{"compound": "BaAg2SnS4", "space_group": "I222, No. 23", "system": "uniaxially strained by -3.6% along [010], zero transverse strain", "method": "evGW@r2SCAN", "calculated VBM–CBM gap [eV]": 1.65, "experiment": "unstrained BaAg2SnS4 (I222): band gap 1.77 eV (powder, UV-Vis-NIR diffuse reflectance)"}